When ScZr2Po4Te2 (No. 12) is calculated with r2SCAN+rVV10, the volume is 32.2 Å³/atom.
We ran DFT (r2SCAN) on LuNiGaGe2 (No. 65) and found that its formation energy is -0.54 eV/atom.
We ran VASP (PBEsol) on GaP grown at 600 °C with anion share 0.7, incorporating 47% GaAs and 10^19.15 beryllium atoms per cm³ and found that its log10 of the holes per cm³ is 19.15, its acceptor level is 0.0303 eV and its supersaturation is -0.337 eV.
When the Ni5S8(111) surface (No. 216) (no spin) is calculated with DFT (PBE), the surface energy is 0.50 J/m2.
We ran DFT (r2SCAN) on Ba2ScGaO5 (No. 74) and found that its magnetic moment is 0.00 μB/atom.
We ran hybrid DFT (HSE06) on cubic Pb2MgWO6 and found that its theoretical least direct gap is 3.83 eV.
We ran DFT (r2SCAN) on LaIrAl (No. 62) and found that its density is 9.44 g/cm³, its energy above competing phases is -39 meV/atom, its cohesive energy is 5.77 eV/atom and its states at Fermi level is 0.62 per eV per atom.
We ran PBE-D3 on H2O on the −1%-strained MgO(001) surface and found that its distance from the site is 2.26 Å and its shift of the vacuum level is 0.16 eV.
We ran VASP (PBEsol) on a crystal of Cu2O grown at anion share 0.5 and a temperature of 450 °C, with potassium doping of 10^17 per cm³ and found that its log10 of the holes per cm³ is 19.35 and its acceptor level is 0.145 eV.
When chalcopyrite ZnSiAs2 is calculated with r2SCAN+rVV10, the density is 4.75 g/cm³, the energy above competing phases is -111 meV/atom and the cohesive energy is 3.42 eV/atom. Experimentally, it has a density of 4.7 g/cm³ (chalcopyrite).
We ran our DFT code (r2SCAN) on a crystal of BP grown at anion share 0 and a temperature of 1100 °C, with beryllium doping of 10^19.6 per cm³ (remark: in holes, at the solubility limit) and found that its log10 of the doping limit per cm³ is 19.37.
When Pr4Mg4H (No. 123) is calculated with DFT (r2SCAN), the formation energy is -0.19 eV/atom.
When Hg2CrO5 (C2/m) is calculated with r2SCAN+U, the magnetic moment is 0.00 μB/atom.
When Zr2Sb2S7 (C2/m) is calculated with r2SCAN+rVV10, the magnetic moment is 0.00 μB/atom.
When C11H9O10 (No. 147) is calculated with PBE0, the theoretical band gap is 6.01 eV.
We ran DFT (r2SCAN) on MnAu4 (No. 87) and found that its volume is 17.1 Å³/atom.
We ran r2SCAN+rVV10 on Sr2SnSe3 (No. 44) and found that its binding energy of a hydrogen-like acceptor is 19.80 meV, its orbital radius of a hydrogen-like acceptor is 10.0 Å and its static permittivity that screens a point charge is 32.9.
When Ba3Gd4O9 (No. 146) is calculated with DFT (r2SCAN), the density is 6.95 g/cm³, the energy above competing phases is 19 meV/atom and the cohesive energy is 6.35 eV/atom.
We ran DFT (r2SCAN) on GaN: the GaN(10−10) surface with 1 O and 3 H added, structure 216417 and found that its energy from the start is -0.17 eV.
When LiTl3Cl6 (No. 225) is calculated with r2SCAN+rVV10, the magnetic moment is 0.00 μB/atom.
When La4N2Te3 (No. 12) is calculated with DFT (r2SCAN), the volume is 29.3 Å³/atom.
We ran r2SCAN+rVV10 on ZrNF (R-3m) and found that its density is 5.30 g/cm³, its energy above competing phases is 128 meV/atom and its cohesive energy is 6.65 eV/atom.
When Th3C2NF (No. 166) is calculated with DFT (r2SCAN), the formation energy is -1.51 eV/atom.
When KCuSe (No. 194) is calculated with DFT (r2SCAN), the volume is 24.1 Å³/atom. Measurements on KCuSe (P63/mmc) find a volume of 24.06 Å³/atom (diffraction).